Simulation summary

Task: estimate the HSE06+D3 result for Cd(OH)Cl (P-3m1).
Answer: calculated smallest valence-to-conduction band separation at the same k-point 3.50 eV, calculated band gap including spin-orbit coupling 3.47 eV, volumetric mass density 4.56 g/cm^3 and decomposition energy ΔE_d (compound minus competing phases) 73 meV atom⁻¹

Task: estimate the HSE06 result for Mg11V10O21 (P-3m1).
Answer: calculated smallest valence-to-conduction band separation at the same k-point 3.52 eV

Q: What does HSE06 give for Ti6NbV7S26 (P-3)?
A: The calculated smallest valence-to-conduction band separation at the same k-point is 0.42 eV.

Task: estimate the HSE06 result for RbLi2Bi3Te3S3 (C2/m).
Answer: calculated smallest valence-to-conduction band separation at the same k-point 1.96 eV and calculated band gap including spin-orbit coupling 1.07 eV

Task: estimate the HSE06 result for Bi2Se3 (P-3c1).
Answer: calculated smallest valence-to-conduction band separation at the same k-point 0.91 eV
Measurements on Bi2Se3 (layered, ambient-pressure phase, R-3m) find a band gap of 0.16 eV (optical).

Q: What does HSE06 give for YCuOS (P4/nmm)?
A: The calculated smallest valence-to-conduction band separation at the same k-point is 2.69 eV, the calculated band gap including spin-orbit coupling is 2.68 eV, the volumetric mass density is 5.46 g/cm^3 and the decomposition energy ΔE_d (compound minus competing phases) is 26 meV atom⁻¹.

Task: estimate the HSE06 result for MgAu2GeS4 (I-42m).
Answer: calculated smallest valence-to-conduction band separation at the same k-point 0.92 eV

Task: estimate the HSE06 result for CaNdAlO4 (I4mm) (remark: 4f levels left out).
Answer: calculated smallest valence-to-conduction band separation at the same k-point 5.16 eV

Q: What does HSE06 give for Si2O4Se (R-3m)?
A: The calculated smallest valence-to-conduction band separation at the same k-point is 3.55 eV and the calculated band gap including spin-orbit coupling is 3.39 eV.

Task: estimate the r²SCANh result for K9Ti5ON9 (Ima2).
Answer: calculated smallest valence-to-conduction band separation at the same k-point 2.93 eV, volumetric mass density 2.72 g/cm^3 and decomposition energy ΔE_d (compound minus competing phases) 2 meV atom⁻¹

Task: estimate the HSE06 result for CaSO3 (P-3).
Answer: calculated smallest valence-to-conduction band separation at the same k-point 4.30 eV

Task: estimate the HSE06 result for Li2CaTiO4 (Pnma).
Answer: calculated smallest valence-to-conduction band separation at the same k-point 6.47 eV

Task: estimate the HSE06 result for ZnBeTe2 (I-42d).
Answer: calculated smallest valence-to-conduction band separation at the same k-point 2.84 eV, calculated band gap including spin-orbit coupling 2.46 eV, volumetric mass density 5.38 g/cm^3 and decomposition energy ΔE_d (compound minus competing phases) 11 meV atom⁻¹

Q: What does HSE06 give for BaMg3Al2Ge2O10F2 (C2)?
A: The calculated smallest valence-to-conduction band separation at the same k-point is 6.15 eV and the volumetric mass density is 3.91 g/cm^3.

Q: What does HSE06 give for LuSc3O6 (Ia-3)?
A: The calculated smallest valence-to-conduction band separation at the same k-point is 5.51 eV, the calculated band gap including spin-orbit coupling is 5.49 eV, the volumetric mass density is 5.44 g/cm^3 and the decomposition energy ΔE_d (compound minus competing phases) is 20 meV atom⁻¹.

Task: estimate the HSE06 result for Sr3Ca(O2)4 (I4/mcm).
Answer: calculated smallest valence-to-conduction band separation at the same k-point 4.85 eV and calculated band gap including spin-orbit coupling 4.84 eV